Simulation summary

Compound, Symmetry, Method, Remark, Formation energy [eV per atom], measured
Be₂Zn₂Te₃Se, C2, DFT-HSE06, -, -0.62, -
Ti₅Pt₃, P-4m2, DFT-HSE06, doubtful: it includes the strain energy of another functional's geometry, -0.91, -
cobalt distannide, I4/mcm, optB88-vdW, -, -0.04, -
Ir₂ZnAl, P4/mmm, BLYP, -, -0.62, -
Ca₂La₂O₂S₃, C2/m, vdW-DF, -, -2.83, -
vacancy-ordered double perovskite cesium tin(IV) chloride, -, WC, -, -1.60, -
HfTiSi, I4/mmm, optB88-vdW, doubtful: it includes the strain energy of another functional's geometry, -0.68, -
YSc₃Cu₄Si₄, C2/m, DFT-PBEsol, -, -0.68, -
beta-Nb2N, P-31m, DFT-r2SCAN, -, -1.06, "formation enthalpy -255.6 kJ/mol (298.15 K, combustion bomb calorimetry)"
LaPb₂, I4₁/amd, MACE-MPA-0 (machine-learned potential), -, -0.29, LaPb2 (phase not stated): formation enthalpy -180.8 kJ/mol (direct isoperibol calorimetry)
Ca₄PbO₅, I4/m, TM, -, -2.64, -
Ra₃SrO₄, Cmmm, r2SCAN+D4, -, -2.64, -
Na2HOCl, P21/m, r2SCAN+D4, -, -1.73, -
NiPtGe, F-43m, MS1, -, -0.35, -
Ga₂C, P-3m1, RPA@r2SCAN, -, 0.52, -
Bi₃SbS₄Te₂, Cm, HSE06+D3(BJ), -, -0.39, -